formula	space group	system	theory	remark	result
TlY6S4	Cmcm	-	DFT-r2SCAN	-	ρ 5.54 g cm⁻³; decomposition energy ΔEd (compound minus competing phases) -7 meV per atom; cohesion energy 5.30 eV atom⁻¹; density of states at the Fermi level 0.44 per eV per atom
layered α-lithium aluminum oxide	-	-	r2SCAN+rVV10	-	electron DOS mass 0.54 m_e; hole density-of-states effective mass 7.58 m_e; smallest vertical gap to the next band up among states near the conduction band edge 1.82 eV; m*e along the lightest axis 0.47 m_e; effective electron mass mn* in the direction of largest mass 0.73 m_e; magnitude of the exchange splitting of the conduction band edge 0.00 eV
Fe2Pt5	C2/c	-	DFT-r2SCAN	-	calculated band gap 0.0 eV
Sc4SeS3	Cmmm	-	r2SCAN+rVV10	-	elongation of the Wulff shape 1; degree of flatness of the equilibrium particle shape 1; dominant facet family's share of the equilibrium crystal shape (ECS) area 67 %; Wulff-shape surface energy Σγ_hkl A_hkl/ΣA_hkl 0.79 J m⁻²; energy of formation for a particle 5 nanometres in size -1.944 eV atom⁻¹; sphericity of the equilibrium crystal shape 0.81
barium magnesium fluoride (BaMgF4)	Cmc2_1	-	DFT-r2SCAN	-	degree of flatness of the equilibrium particle shape 1.481; dominant facet family's share of the equilibrium crystal shape (ECS) area 39 %; Wulff-shape surface energy Σγ_hkl A_hkl/ΣA_hkl 0.55 J m⁻²
NdRh2As	Cmcm	-	DFT-r2SCAN	-	bulk elastic modulus 145 GPa
Zr4HO	I4_1md	(110)-oriented surface	DFT-r2SCAN	-	E_vac − EF 4.0 eV
RbZn4As3	P4/mmm	-	DFT-r2SCAN	-	bulk elastic modulus 38 GPa
Fe2RhPt4Cu	P4mm	-	DFT-r2SCAN	-	G 93 GPa; elastic modulus 245 GPa
DyRhGe	Pnma	(101)-oriented surface	DFT-r2SCAN	-	*H2O adsorption energy ΔE from r2SCAN -0.96 eV; *NH3 adsorption energy ΔE from r2SCAN -1.04 eV; H2O adsorption energy minus NH3 adsorption energy with the r2SCAN meta-GGA functional 0.080 eV
CaFe2O6	P-31m	-	DFT-r2SCAN	-	calculated band gap 1.5 eV
W4Mo5	I4/mmm	-	DFT-r2SCAN	-	heat of formation 0.0 eV atom⁻¹
CuNb3O8	P2_1/c	-	DFT-r2SCAN	-	ρ 5.63 g cm⁻³; decomposition energy ΔEd (compound minus competing phases) 18 meV per atom; cohesion energy 6.40 eV atom⁻¹
KBaAu2Sb2	P-3m1	-	DFT-r2SCAN	-	ρ 7.05 g cm⁻³; decomposition energy ΔEd (compound minus competing phases) 12 meV per atom; cohesion energy 3.25 eV atom⁻¹; density of states at the Fermi level 0.22 per eV per atom
Ca2PuRu2	C2/c	-	DFT-r2SCAN	-	ρ 7.48 g cm⁻³; decomposition energy ΔEd (compound minus competing phases) -13 meV per atom; cohesion energy 4.14 eV atom⁻¹; density of states at the Fermi level 0.47 per eV per atom
Ba3Zn2Sb4	C2/m	-	DFT-r2SCAN	-	G 21 GPa; elastic modulus 52 GPa
silver gallium telluride (AgGaTe2)	P-4m2	(100)-oriented surface	r2SCAN+rVV10	perhaps lowered by a distortion	surface energy γ 0.5 J m⁻²
Mg2RhZn3	R-3m	-	DFT-r2SCAN	-	bulk elastic modulus 101 GPa
PtCuSn2	P-3m1	-	DFT-r2SCAN	-	average volume per atom 20 Å³/atom
Ca3GeSi2O9	C2/c	-	DFT-r2SCAN	-	magnetization M 0.0 μB/atom
Cu2CdGeTe2Se2	Fmm2	-	DFT-r2SCAN	-	average volume per atom 26 Å³/atom
manganese orthotitanate (Mn2TiO4)	P4_322	(001)-oriented surface	DFT-r2SCAN	on (001), C next to Mn, H to O	r2SCAN dissociative adsorption energy of CH4 (adjacent fragments) 1.14 eV
Zr2TaC2	C2/c	-	DFT-r2SCAN	-	ωp,min over all directions 3.03 eV; highest Drude plasma frequency along any direction 4.34 eV; plasma frequency along the a axis 3.50 eV; b-axis plasma frequency 3.58 eV; c-axis plasma energy ħω_p 3.58 eV; rms Fermi velocity 4.94 10⁵ m/s
Mg2HgSe3	Cmc2_1	-	DFT-r2SCAN	-	ρ 4.94 g cm⁻³; decomposition energy ΔEd (compound minus competing phases) 13 meV per atom; cohesion energy 2.97 eV atom⁻¹
Mn2Co3Si	P63/mmc	(11-20) surface, slab: large	DFT-r2SCAN	-	*H2O adsorption energy ΔE from r2SCAN -0.72 eV; *NH3 adsorption energy ΔE from r2SCAN -1.01 eV; H2O adsorption energy minus NH3 adsorption energy with the r2SCAN meta-GGA functional 0.286 eV
TmNiB4	Pbam	-	DFT-r2SCAN	4f moments left out	magnetization M 0.0 μB/atom
Nb7Rh6	R-3m	(10-14)-oriented surface	DFT-r2SCAN	-	E_vac − EF 4.2 eV
CdBeGe2N4	I-4	(102)-oriented surface	DFT-r2SCAN	-	surface energy γ 1.7 J m⁻²
Cd2SiS4	I-42m	-	r2SCAN+rVV10	-	average volume per atom 24 Å³/atom
ZrPt3	P6_3/mmc	-	DFT-r2SCAN	-	magnetization M 0.0 μB/atom
Al2AsP	P-4m2	pH: 7	a Pourbaix diagram (r2SCAN, with tabulated energies of ions and oxides)	-	Gibbs free energy relative to the stable Pourbaix phases at 1.23 V and pH 7 6.96 eV atom⁻¹; fraction of atoms, not counting oxygen and hydrogen, that pass into solution or the gas phase at pH 7 and a potential of 1.23 V 25 %; volume of oxygen-bearing solid decomposition products relative to the original volume at 1.23 V and pH 7 1.4
isoferroplatinum (FePt3)	-	-	DFT-PBEsol	-	bulk elastic modulus 260 GPa